r²SCAN predicts that Hf2MoTi2S5Se5 [Cm, No. 8] (remark: doubtful: it includes the strain energy of another functional's geometry) has an energy of mixing from Hf3Ti2S5Se5 and Mo3Ti2S5Se5 in the Cm structure of 27.32 meV/atom.

LDA predicts that NiPdPt6Ge4 [Pm] (remark: doubtful: it includes the strain energy of another functional's geometry) has an energy of mixing from PdPt3Ge2 and NiPt3Ge2 in the Pmc21 structure of 4.580 meV/atom.

r²SCAN+D3(BJ)-ATM gives Li_Ag in 2H delafossite AgAlO2 (1 in 8) a theoretical widest gap near the Fermi level of 2.148 eV and a theoretical gap between filled and empty levels of 2.148 eV. Measurements on undoped AgAlO2 (Pna21) find a band gap of 2.95 eV (powder).

LDA gives cesium silver gold oxide (Cs6AgAuO2) [P-6m2, No. 187] a mean electron effective mass of 0.56 m_e.

GGA-PBEsol gives Rb2SnBr5Cl [I4mm, No. 107] a highest zone-centre vibration of the computed cell of 274.1 cm⁻¹ and an energy of mixing from Rb2SnBr6 and Rb2SnCl6 in the Fm-3m structure of 2.373 meV/atom.

GGA-PBEsol gives a (101) film of V2Fe3Al (about 11 Å thick ({310} on the underlying cubic axes), with Ni for the outermost Fe) (remark: doubtful) a work function of 4.17 eV.

HSE06 predicts that intermetallic LaYInGa(110) [P4mm, No. 99] (7.8 Å film) has a work function of 3.50 eV.

AM05 gives neutral Vac_Te (next to 1 Cd and 3 Zn) in Cd4Zn4S5Te3 [P3m1, No. 156] (48-atom cell, from the pure elements) (remark: doubtful: it includes the strain energy of another functional's geometry) a formation energy of 3.05 eV.